We ran mBEEF on AlNbO4 in F-43m and found that its computed smallest direct gap is 5.432 eV.

When ordered In0.5Ga0.5S in R3m (-3% (0001) biaxial strain) is calculated with HSE06+D3(BJ), the computed smallest direct gap is 2.701 eV.

When ordered In0.75Ga0.25As in R3m is calculated with HISS, the computed smallest direct gap is 0.588 eV. Experimentally, In0.75Ga0.25As (alloy, F-43m) has a band gap of 0.57 eV (12 K, band-to-band photoluminescence peak).

When GaAl3P2As2 in R3m is calculated with PBEsol+D3, the computed smallest direct gap is 1.506 eV.

We ran DFT-HSE06 on K2TlVSe4 in I-42m and found that its computed smallest direct gap is 2.211 eV.

When Kr in P63/mmc (at 2 GPa) is calculated with ωB97X, the computed smallest direct gap is 13.19 eV. As measured, Kr (Fm-3m) at ambient pressure has a band gap of 11.59 eV.

When MgInBr2Cl in P4/mmm (+3% uniaxial strain along [110], other dimensions held) is calculated with LAK, the computed smallest direct gap is 3.293 eV.

When KNa2POS3 in Cm (under 1.5 GPa pressure) is calculated with DFT-HSE06, the computed smallest direct gap is 4.347 eV.

When BaGe2Br6 in C2/m is calculated with GW (G0W0@HSE06), the computed smallest direct gap is 4.120 eV.

When HP-Bi2O3 (+1.6% biaxial strain in (0001), no Poisson relaxation) is calculated with r2SCAN0+SOC, the computed smallest direct gap is 3.728 eV, the E(ε) − E(0) is 2.738 meV/atom and the average in-plane stress (σxx + σyy)/2 (tensile > 0) is 1.649 GPa. In experiments on unstrained Bi2O3 (β, tetragonal, P-421c), the band gap is 2.58 eV.

When Ta2O5 in Cmmm is calculated with DFT (LDA), the computed smallest direct gap is 2.744 eV. When Ta2O5 (Amm2) is measured, the band gap is 4.0 eV (powder, diffuse reflectance).

When Na2CaHfTe4 in P2/m (under 2 GPa pressure) is calculated with WC (remark: doubtful: the gap is so narrow that the bands may be crossed or inverted), the computed smallest direct gap is 0.125 eV.

When ordered Ge0.2Si0.8C in R3m (in the SnSi4C5 lattice) is calculated with GFN1-xTB (tight binding), the computed smallest direct gap is 2.820 eV.

We ran r2SCAN0 on Pb2ZnSn3Se6 in C2/m (on the lattice of Pb2CdSn3Se6) and found that its computed smallest direct gap is 1.679 eV.

We ran WC on Sr2CN2F2 in P-3m1 (ε_[1-100] = -0.5%, uniaxial) and found that its computed smallest direct gap is 3.856 eV.

When K2Na2OSe in P4mm (-0.8% (100) biaxial strain) is calculated with r2SCAN+D4, the computed smallest direct gap is 2.457 eV.

When Bi4SOSe2Cl4 in Cm is calculated with HSE06+D3(BJ), the computed smallest direct gap is 2.280 eV.

We ran DFT-HSE06 on Al3InAs4 in P-43m and found that its computed smallest direct gap is 2.183 eV.

When InGa3Sb4 in R3m is calculated with DFT-HSE06, the computed smallest direct gap is 0.341 eV. Experimentally, Ga0.75In0.25Sb (alloy, F-43m) has a band gap of 0.5 eV (polycrystal, 300 K, electrical and optical).

We ran DFT-HSE06 on ScPdP in F-43m and found that its computed smallest direct gap is 1.468 eV.

We ran DFT-r2SCAN on BaAgSi2P3 in P21/m (in the BaCuSi2P3 lattice) and found that its computed smallest direct gap is 1.882 eV.

We ran DD-RSH-CAM on CsRbTeF6 in P3 (-0.5% (0001) biaxial strain) and found that its computed smallest direct gap is 9.022 eV.

When Ba2InO3Br in P4/nmm (+2% (001) biaxial strain) is calculated with DFT-r2SCAN, the computed smallest direct gap is 2.813 eV.

We ran RS-DDH on AlB3N4 in Cm (+1.6% uniaxial strain along [100], other dimensions held) and found that its computed smallest direct gap is 4.789 eV.

When Cd5Hg2S6Se in Imm2 (ε_[100] = -1%, uniaxial) is calculated with vdW-DF-C09, the computed smallest direct gap is 0.334 eV.

We ran HISS+SOC on kesterite Cu2ZnSnSe4 in I-4 and found that its computed smallest direct gap is 1.089 eV. Experimentally, it has a band gap of 0.93 eV (tetragonal (kesterite or stannite), 300 K, spectroscopic ellipsometry).

When TiO2-B (under uniaxial strain of +1.5% in the [001] direction, other dimensions fixed) is calculated with r2SCAN+D3(BJ)-ATM, the computed smallest direct gap is 3.367 eV. In experiments on unstrained TiO2 (anatase, I41/amd), the smallest direct gap is 3.5 eV.

We ran DFT-HSE06 on InPS4 in I-4 (ε_[001] = +0.5%, uniaxial) and found that its computed smallest direct gap is 3.652 eV. In experiments on unstrained InPS4 (I-4), the band gap is 3.44 eV.

When B4CO4 in I-4 (at 10 GPa) is calculated with LC-ωPBE, the computed smallest direct gap is 13.02 eV.

When InAl3SbAs3 in Pm (in the InGa3SbAs3 lattice) is calculated with DFT-r2SCAN, the computed smallest direct gap is 1.120 eV.

We ran HISS on Be4SO3 in Amm2 (-1% (001) biaxial strain) and found that its computed smallest direct gap is 4.861 eV.

We ran DFT-PBEsol on Rb2PdHg2Cl8 in C2/m (+0.75% shear, axes [010] and [001]) and found that its computed smallest direct gap is 1.836 eV.